First-principles data

formula	space group	system	lab value	method	remark	result
monoclinic Al5Cu4Rh	C2/m	-	-	PBEsol	-	bulk modulus B_0 136 GPa
Bi3SbSe2Te4	Pm	-	-	r2SCAN+D3(BJ)	-	median optical excitation energy 2.384 eV
tetragonal GaAl4N5	I-4	-	-	PBEsol	-	C13 156.4 GPa; C33 284.8 GPa; C44 173.8 GPa; Poisson's ratio (Voigt–Reuss–Hill average) 0.256; calculated Vickers hardness (empirical relation) 17.57 GPa; longitudinal acoustic velocity (polycrystalline average) 9.579 km s⁻¹
Li3In2	R-3m	+1% biaxial strain in the (0001) plane	-	r2SCAN	doubtful: the differences between the cells may be largely numerical noise or rounding	shortest Li–neighbor distance in the first coordination shell 2.777 Å; out-of-plane strain normal to (0001) -0.012 %
NiAs-type SnIr	P63/mmc	at 6 gigapascals	SnIr (P63/mmc) at ambient pressure: volume = 19.05 Å³/atom (diffraction)	r2SCAN+rVV10	-	cell volume per atom 18.6 Å³/atom
trigonal MoW2S5Te	P3m1	-	-	r2SCAN+D3(BJ)	-	electron effective mass m* 0.41 m0
orthorhombic NaSb3O4Br2	Amm2	-	-	PBEsol	-	electron effective mass m* 0.57 m0
C7H12Cl6N6O6	C2	at 1 GPa	C7H12Cl6N6O6 (C2) at ambient pressure: volume = 12.30 Å³/atom (295 K, diffraction)	HSE06+D3(BJ)	-	cell volume per atom 11.3 Å³/atom
orthorhombic Al4PtNiCo2	Pmm2	-	-	HSE06	-	average DOS within approximately ±0.2 eV of the Fermi level 0.182 states/eV per atom; electron spin polarization in an energy window around E_F 15.30 %; largest atomic spin magnetic moment 1.314 μB
orthorhombic VTiO4	Pmc21	-	-	HSE03	-	largest atomic spin magnetic moment 1.038 μB
ZrS2O8	C2/m	-	ZrS2O8 (Pnma): formation enthalpy = -2.089 eV/atom (298 K)	r2SCAN	doubtful: it includes the strain energy of another functional's geometry	enthalpy of formation -1.95 eV per atom
hexagonal Na2Cs4SbP	P-6m2	-	-	r2SCAN	-	electron effective mass m* 0.19 m0
rhombohedral Zn2HgMg2Te5	R3m	-	-	HSE12	-	calculated minimum vertical band gap 1.703 eV
rhombohedral Co8TiY3	R3m	at 2.5 gigapascals	-	r2SCAN	doubtful	lattice parameter along the a axis 4.968 Å; lattice constant c 24.19 Å; theoretical density 7.571 g cm⁻³; mean nearest-neighbour distance 2.580 Å; shortest Ti–neighbor distance in the first coordination shell 2.809 Å; maximum distance from Ti to its first-shell neighbors 3.023 Å
tetragonal Ir5Ag4	I4/mmm	-	-	r2SCAN	-	cell volume per atom 15.5 Å³/atom
tetragonal C6H8FNS2	P41	-	-	SevenNet-0+D3(BJ) (machine-learned potential)	-	lowest ω_opt(Γ) (< 0 if imaginary) 35.76 cm⁻¹
K2BaTa2O7	I4/mmm	on the lattice of K2SrTa2O7	-	r2SCAN+rVV10	-	electron effective mass m* 0.45 m0
Kr	Fm-3m	-	Kr (solid, Fm-3m): refractive index = 1.346 (at 546.1 nm, solid at the triple point)	r2SCAN+D3(BJ)	-	threshold energy for strong absorption (10 per micrometer) 8.703 eV; spectral reflectance at 589 nm 3.317 %; 589 nm refractive index 1.445; k at 589 nm 0.000; 193 nm refractive index 1.556; k at 193 nm 0.000
hexagonal Hf2CSe	P63/mmc	under biaxial strain of +1.6% in the (0001) plane	unstrained Hf2CSe (P63/mmc): a = 3.42 Å (powder, 303 K, X-ray diffraction)	r2SCAN	-	lattice parameter along the a axis 3.485 Å; lattice constant c 12.27 Å; theoretical density 11.53 g cm⁻³; mean nearest-neighbour distance 2.434 Å; shortest Se–neighbor distance in the first coordination shell 2.777 Å; maximum distance from Se to its first-shell neighbors 2.777 Å
monoclinic GaAlIn2P2As2	P2	-	-	HSE06	-	lattice parameter along the a axis 5.769 Å; b lattice parameter 5.772 Å; lattice constant c 5.803 Å; theoretical density 4.625 g cm⁻³; mean nearest-neighbour distance 2.456 Å
orthorhombic AlZn4Ca2Si3	C222	-	-	r2SCAN	-	lowest ω_opt(Γ) (< 0 if imaginary) 49.66 cm⁻¹
rhombohedral AISe	R-3m	-	AgInSe2 (I-42d): formation enthalpy = -241.8 kJ/mol, or -0.6265 eV/atom	PBEsol	-	enthalpy of formation -0.33 eV per atom
monoclinic elemental bromine	C2/m	-	Br (Cmce): volume = 32.57 Å³/atom (123 K, diffraction)	rVV10	-	cell volume per atom 32.1 Å³/atom
cubic CdCu4Zr	F-43m	-	-	PBEsol	-	enthalpy of formation -0.18 eV per atom
Ta2Nb2MoP5	P-6m2	P-6m2 order with 13% unlike pairs	-	r2SCAN	-	average DOS within approximately ±0.4 eV of the Fermi level 0.286 states/eV per atom
rhombohedral GaPd6Ba2As	R-3m	-	-	PET-OMat-S (machine-learned potential)	without LO-TO splitting	highest phonon wavenumber at q = 0 (without LO–TO splitting) 262 cm⁻¹
NiRh7Pd2	C2	+1.6% biaxial strain in the (001) plane	-	PBEsol	-	maximum distance from Ni to its first-shell neighbors 2.704 Å; out-of-plane strain normal to (001) -1.008 %
MnFeCoNi	I-4m2	-	MnFeCoNi (Fm-3m): shear modulus = 77 GPa (polycrystal)	PBEsol	-	average DOS within approximately ±0.2 eV of the Fermi level 1.172 states/eV per atom; average band velocity magnitude at E_F 2.510 10⁵ m/s; electron spin polarization in an energy window around E_F 37.39 %; Hill-averaged shear modulus G_H 132.9 GPa; Hill-averaged Young's modulus 336.7 GPa; C11 329.1 GPa
monoclinic Sc4SSe5	C2/m	-	-	PBEsol	-	cell volume per atom 22.7 Å³/atom
Sr3In3Ge2TaO14	P321	-	-	PBEsol	-	bulk modulus B_0 93 GPa
rhombohedral TiBi2SrO6	R3	-	-	LDA+U	-	electron effective mass m* 0.83 m0
Sr8RuPtO12	R-3	-	-	MS0	-	magnetic moment 0.09 μB/atom